DFT results

Al2AsP (P3m1) by PET-OMAD-S (machine-learned potential) -> elastic stiffness constant C44 31.68 GPa, Poisson's ratio from the Hill-averaged bulk and shear moduli 0.281, empirical-model Hv 5.742 GPa, polycrystalline longitudinal sound velocity 6.379 km s⁻¹, vt (polycrystal) 3.521 km s⁻¹, elastic Debye temperature θD 419.2 K
CuGaS₂ (R3̄m) by MACE-MPA-0 (machine-learned potential) -> elastic stiffness constant C44 7.80 GPa, Poisson's ratio from the Hill-averaged bulk and shear moduli 0.371
O3-NaRhO₂ by DFT (PBEsol) -> elastic stiffness constant C44 57.86 GPa, Poisson's ratio from the Hill-averaged bulk and shear moduli 0.271, polycrystalline longitudinal sound velocity 6.057 km s⁻¹, vt (polycrystal) 3.397 km s⁻¹, elastic Debye temperature θD 509.8 K
Li₂CN₂ (I4/mmm), at 9 GPa by DFT (PBEsol) -> elastic stiffness constant C44 -9.55 GPa
ZrAl₃ (Pm3̄m), in the unit cell of ZrIr₃ by DFT (PBEsol) -> elastic stiffness constant C44 116.2 GPa, direction-averaged Drude plasma frequency 7.010 eV, (ρλ)_avg over directions 9.062 10⁻¹⁶ Ω m², Poisson's ratio from the Hill-averaged bulk and shear moduli 0.243, polycrystalline longitudinal sound velocity 7.939 km s⁻¹, vt (polycrystal) 4.627 km s⁻¹ [experiment: unstrained ZrAl3 (I4/mmm): Poisson's ratio = 0.19 (single crystal)]
AgNi2Sn (Fm-3m) by DFT-LDA -> elastic stiffness constant C44 86.85 GPa, Poisson's ratio from the Hill-averaged bulk and shear moduli 0.402
MgAgSn (F4̄3m) by DFT (PBEsol) -> elastic stiffness constant C44 29.68 GPa, Poisson's ratio from the Hill-averaged bulk and shear moduli 0.332, polycrystalline longitudinal sound velocity 3.952 km s⁻¹, vt (polycrystal) 1.983 km s⁻¹, elastic Debye temperature θD 235.4 K
ScYGaN₃ (P3m1), in the unit cell of ScInGaN₃ by PET-MAD-S 1.6 (machine-learned potential) -> elastic stiffness constant C44 115.9 GPa, Poisson's ratio from the Hill-averaged bulk and shear moduli 0.282, polycrystalline longitudinal sound velocity 8.139 km s⁻¹, vt (polycrystal) 4.484 km s⁻¹, elastic Debye temperature θD 668.2 K
Hf₂NbCN₂ (P3̄m1) by PET-OMat-S (machine-learned potential) -> elastic stiffness constant C44 184.3 GPa, Poisson's ratio from the Hill-averaged bulk and shear moduli 0.251, polycrystalline longitudinal sound velocity 6.301 km s⁻¹, vt (polycrystal) 3.633 km s⁻¹, elastic Debye temperature θD 528.4 K
Al₃P₂As (P3m1) by PET-OMAD-S (machine-learned potential) -> elastic stiffness constant C44 35.55 GPa, Poisson's ratio from the Hill-averaged bulk and shear moduli 0.279, empirical-model Hv 6.094 GPa, polycrystalline longitudinal sound velocity 6.810 km s⁻¹, vt (polycrystal) 3.771 km s⁻¹, elastic Debye temperature θD 451.6 K
BAl₂P₂As (I4̄m2) by PET-OMat-S+D3(BJ) (machine-learned potential) -> elastic stiffness constant C44 58.41 GPa, Poisson's ratio from the Hill-averaged bulk and shear moduli 0.276, empirical-model Hv 7.921 GPa, polycrystalline longitudinal sound velocity 7.355 km s⁻¹, vt (polycrystal) 4.091 km s⁻¹, elastic Debye temperature θD 519.5 K
MgZn₂Se₃ (I4̄m2) by PET-OMat-S (machine-learned potential) -> elastic stiffness constant C44 30.07 GPa, Poisson's ratio from the Hill-averaged bulk and shear moduli 0.307, polycrystalline longitudinal sound velocity 4.327 km s⁻¹, vt (polycrystal) 2.283 km s⁻¹, elastic Debye temperature θD 260.9 K
CaMg2Bi2 (P-3m1), at 4 GPa by PET-OMAD-S (machine-learned potential) -> elastic stiffness constant C44 32.23 GPa, Poisson's ratio from the Hill-averaged bulk and shear moduli 0.278, polycrystalline longitudinal sound velocity 3.750 km s⁻¹, vt (polycrystal) 2.079 km s⁻¹, elastic Debye temperature θD 230.2 K
TiAl (P3̄m1) by PET-OMAD-S (machine-learned potential) -> elastic stiffness constant C44 60.20 GPa, Poisson's ratio from the Hill-averaged bulk and shear moduli 0.241, polycrystalline longitudinal sound velocity 6.637 km s⁻¹, vt (polycrystal) 3.879 km s⁻¹, elastic Debye temperature θD 504.2 K [experiment: TiAl (γ, P4/mmm): Poisson's ratio = 0.238]
AlMo₃ (P4/mmm) by DFT (PBE) -> elastic stiffness constant C44 79.87 GPa, Poisson's ratio from the Hill-averaged bulk and shear moduli 0.341, polycrystalline longitudinal sound velocity 6.106 km s⁻¹, vt (polycrystal) 3.003 km s⁻¹, elastic Debye temperature θD 402.0 K
Zr₂VCN₂ (P3m1) by PET-MAD-S 1.6 (machine-learned potential) -> elastic stiffness constant C44 171.2 GPa, Poisson's ratio from the Hill-averaged bulk and shear moduli 0.235, polycrystalline longitudinal sound velocity 7.981 km s⁻¹, vt (polycrystal) 4.698 km s⁻¹, elastic Debye temperature θD 691.8 K
RuZr₃N₄ (I4/mmm) by MACE-MPA-0 (machine-learned potential) -> elastic stiffness constant C44 84.54 GPa, Poisson's ratio from the Hill-averaged bulk and shear moduli 0.317, polycrystalline longitudinal sound velocity 6.763 km s⁻¹, vt (polycrystal) 3.504 km s⁻¹, elastic Debye temperature θD 516.1 K
hafnon (HfSiO₄) by PET-OMAD-S (machine-learned potential) -> elastic stiffness constant C44 109.0 GPa, Poisson's ratio from the Hill-averaged bulk and shear moduli 0.292, polycrystalline longitudinal sound velocity 7.236 km s⁻¹, vt (polycrystal) 3.924 km s⁻¹, elastic Debye temperature θD 591.3 K
defect chalcopyrite CdGa₂Se₄ by PET-OMAD-S (machine-learned potential) -> elastic stiffness constant C44 28.68 GPa, Poisson's ratio from the Hill-averaged bulk and shear moduli 0.264, polycrystalline longitudinal sound velocity 3.412 km s⁻¹, vt (polycrystal) 1.932 km s⁻¹, elastic Debye temperature θD 217.9 K
β-AgBiSe₂ by DFT (PBEsol) -> elastic stiffness constant C44 24.18 GPa, Poisson's ratio from the Hill-averaged bulk and shear moduli 0.354, polycrystalline longitudinal sound velocity 3.454 km s⁻¹, vt (polycrystal) 1.640 km s⁻¹, elastic Debye temperature θD 191.1 K [experiment: AgBiSe2 (alloy, Fm-3m): longitudinal speed of sound = 2.889 km/s (ultrasonic measurement), transverse speed of sound = 1.459 km/s (ultrasonic measurement)]
ordered Ta₀.₅Nb₀.₅C (P4/mmm) by MACE-MPA-0 (machine-learned potential) -> elastic stiffness constant C44 165.3 GPa, Poisson's ratio from the Hill-averaged bulk and shear moduli 0.268, polycrystalline longitudinal sound velocity 7.577 km s⁻¹, vt (polycrystal) 4.268 km s⁻¹, elastic Debye temperature θD 629.7 K
alpha-Sc by PET-MAD-S 1.6 (machine-learned potential) -> elastic stiffness constant C44 34.93 GPa, Poisson's ratio from the Hill-averaged bulk and shear moduli 0.208, polycrystalline longitudinal sound velocity 5.648 km s⁻¹, vt (polycrystal) 3.430 km s⁻¹, elastic Debye temperature θD 384.7 K [experiment: C44 = 27.7 GPa (295 K, measured values compiled by Hearmon), Poisson's ratio = 0.279 (hcp, α, 298 K), longitudinal speed of sound = 5.57 km/s (polycrystal, transducer transit time), transverse speed of sound = 3.07 km/s (polycrystal, transducer transit time), Debye temperature = 345.3 K (α, 0 K, calorimetric)]
MgNiAs (F-43m) by DFT-LDA -> elastic stiffness constant C44 47.27 GPa, Poisson's ratio from the Hill-averaged bulk and shear moduli 0.317, polycrystalline longitudinal sound velocity 5.481 km s⁻¹, vt (polycrystal) 2.840 km s⁻¹, elastic Debye temperature θD 383.0 K
Al₃NAs₂ (I4̄m2) by PET-OMAD-S (machine-learned potential) -> elastic stiffness constant C44 58.81 GPa, Poisson's ratio from the Hill-averaged bulk and shear moduli 0.283, empirical-model Hv 7.010 GPa, polycrystalline longitudinal sound velocity 6.337 km s⁻¹, vt (polycrystal) 3.487 km s⁻¹, elastic Debye temperature θD 443.6 K